First-principles data

## cubic Si3N4
revPBE+D3(BJ) results
remark: doubtful: it includes the strain energy of another functional's geometry
ΔHf: -1.14 eV/atom
experiment: formation enthalpy = -776 kJ/mol (powder, oxide melt drop solution calorimetry)